Calculated properties

formula & space group & experiment & method & remark & formation energy [eV/atom] \\
\hline
Cd2SnSiAs4 & Aem2 & - & DFT (PBEsol) & - & -0.1 \\
Ti5Rh & C2/m & - & MACE-MPA-0 (machine-learned potential) & - & -0.3 \\
LaLiCdAs2 & P3m1 & - & DFT (LDA) & - & -0.9 \\
Mo3GaC2 & P63/mmc & - & OFR2 & doubtful: it includes the strain energy of another functional's geometry & -0.1 \\
PbCd2SnS4 & Pmmm & - & DFT (PBEsol) & - & -0.5 \\
Sn4CdTe5 & P-6m2 & - & DFT (r2SCAN) & - & -0.2 \\
CsScTe2 & P63/mmc & - & DFT (r2SCAN) & - & -1.5 \\
Pt2Co3Si4 & P3m1 & - & mBEEF & - & -0.2 \\
CdIn7 & Fm-3m & - & MACE-MPA-0 (machine-learned potential) & - & 0.0 \\
PbGeTe6 & P4/mmm & - & DFT (r2SCAN) & - & 0.0 \\
NaCuIn2Se4 & I-42m & - & DFT (LDA) & doubtful: it includes the strain energy of another functional's geometry & -0.5 \\
Pd4AgGa & Cmmm & - & DFT (r2SCAN) & - & -0.3 \\
Zn2CdHg4STe6 & Cm & - & DFT (PBEsol) & - & -0.2 \\
LaFBr2 & R3m & - & RPA@r²SCAN & - & -3.0 \\
Lu4FeZn3 & P4/mmm & - & PET-OMat-S (machine-learned potential) & - & -0.3 \\
Cu3ZnAl2 & Immm & - & PET-MAD-S 1.6 (machine-learned potential) & - & -0.2 \\
Pb2MgZn3S6 & Pm & - & DFT (r2SCAN) & - & -0.9 \\
PbHfS3 & R-3 & - & hybrid DFT (HSE06) & - & -1.2 \\
TiNb2Mn3 & P4/mmm & - & DFT (PBEsol) & - & -0.2 \\
TiNbCo2Cu & P42/mnm & - & optPBE-vdW & doubtful: it includes the strain energy of another functional's geometry & -0.2 \\
Al2Cu & I4/mmm & Al2Cu (I4/mcm): formation enthalpy = -9.75 kcal/mol (298 K) & hybrid DFT (HSE06) & - & -0.1 \\
BiSbSeTe2 & R3m & - & r²SCAN+rVV10 & doubtful: it includes the strain energy of another functional's geometry & -0.3 \\
CaAgGe & P63/mmc & - & BEEF-vdW & - & -0.4 \\
CuNbO3 & C2/m & - & MACE-MPA-0 (machine-learned potential) & - & -2.0 \\
FeC4O4 & Ibam & Fe3(CO)12 (P21/c): formation enthalpy = -1849 kJ/mol (298 K, high-temperature microcalorimetry) & r²SCAN+rVV10 & - & -0.7 \\
NdPd2Sn2 & I4/mmm & - & PET-OMat-S (machine-learned potential) & - & -0.7 \\
CrZnO2 & R-3m & - & mBEEF & doubtful: it includes the strain energy of another functional's geometry & -1.7 \\
La3Y3Pd8 & R3 & - & DFT (r2SCAN) & - & -0.9 \\
LaScP2 & R-3m & - & hybrid DFT (HSE06) & doubtful: it includes the strain energy of another functional's geometry & -1.7 \\
CdMg3O4 & R-3m & - & SevenNet-0 (machine-learned potential) & - & -2.3 \\
CoAg3Au2Sn8 & Pm & - & DFT (PBEsol) & - & -0.1 \\
Ge4Si7C & Pm & - & PET-OMAD-S (machine-learned potential) & - & 0.1 \\